Calculated properties

Ba2CuTeO6 in C2/m was studied in LDA, where its volume per atom equals 13.5 Å³/atom. As measured, Ba2CuTeO6 (I4/m) has a volume of 13.50 Å³/atom (diffraction).
alpha-NbO2 in I41/a (on the r2SCAN+D4 structure) was studied in r²SCAN (remark: of the electrons alone, at long wavelengths), where its refr. index equals 3.13 and its n$_{max}$ − n$_{min}$ equals 0.0423.
Within revPBE, D019 Mn$_3$Ge is found to have a volume per atom of 12.4 Å³/atom.
Within r2SCANh, AgPd(IO$_3$)$_3$ in P$\bar{1}$, No. 2 (on the r2SCAN structure) is found to have a computed E$_g$^dir of 2.89 eV.
Within r2SCAN+rVV10, wurtzite CdSe is found to have a computed bandgap energy of 1.09 eV. In the lab, it shows a band gap of 1.74 eV (hexagonal).
Ba$_2$NiWO$_6$ in Fm$\bar{3}$m, No. 225 was studied in r2SCAN+U, corrected for spin-orbit coupling, where its computed bandgap energy equals 3.57 eV. In experiments on Ba2NiWO6 (Fm-3m), the band gap is 3.2 eV (powder, UV-visible diffuse reflectance).
Within LAK, columbite CaNb$_2$O$_6$ is found to have a unit-cell edge length a of 15.058 Å, a b-axis lattice constant of 5.845 Å and a c lattice constant of 5.248 Å. In the lab, CaNb2O6 (Pbcn) shows a = 14.986, b = 5.748, c = 5.225 Å (powder, X-ray diffraction, on the paper's own axes).
Within optB88-vdW, KEuSiS$_4$ in P2$_1$, No. 4 is found to have a magnetization M of 0.86 μ_B/atom.
1T-ZrS$_2$ was studied in HSE06, where its computed E$_g$^dir equals 2.60 eV.
Within r2SCAN with spin-orbit coupling, SbTeI in C2/m, No. 12 (on the r2SCAN+rVV10 structure) is found to have a computed bandgap energy of 0.82 eV. In the lab, SbTeI (phase not stated) shows an optical gap of 1.28 eV (in the basal plane, E perpendicular to c).
Within vdW-DF3-opt2, CaTaO2N in Pmc21 is found to have a computed E$_g$^dir of 1.66 eV. In experiments on CaTaO2N (alloy, Pnma), the band gap is 2.6 eV.
szomolnokite (FeSO$_4$·H$_2$O) was studied in HSE06+D3 (remark: D3 may have made this false), where its spin magnetic moment μ$_S$ on the iron atom equals 3.47 Bohr magnetons.
PbSiO3 in P2/c was studied in r²SCAN, where its unit-cell edge length a equals 11.251 Å, its b-axis lattice constant equals 7.059 Å, its c lattice constant equals 13.023 Å and its ∠(a, c) equals 119.75 degrees. As measured, PbSiO3 (P2/c) has a = 11.195, b = 7.037 Å (single crystal, single-crystal X-ray diffraction, on the paper's own axes).
Within HSE06, MnBr$_2$ in P$\bar{3}$m1, No. 164 is found to have a formation energy of -1.33 eV/atom. In experiments on it, the formation enthalpy is -384.9 kJ/mol, or -1.33 eV/atom (hexagonal, 298 K).
Within r²SCAN, triclinic ZnMoO$_4$ is found to have a computed bandgap energy of 3.90 eV. When it is measured, the optical gap is 3.96 eV (roughly, as the cut-off of a 2 mm thickness, at an unstated temperature, by optical transmission, on a single crystal).
sinoite (Si$_2$ON$_2$) was studied in PBE, where its elastic constant C$_{33}$ equals 313 GPa, its elastic constant C$_{44}$ equals 132 GPa and its elastic constant C$_{66}$ equals 73.3 GPa.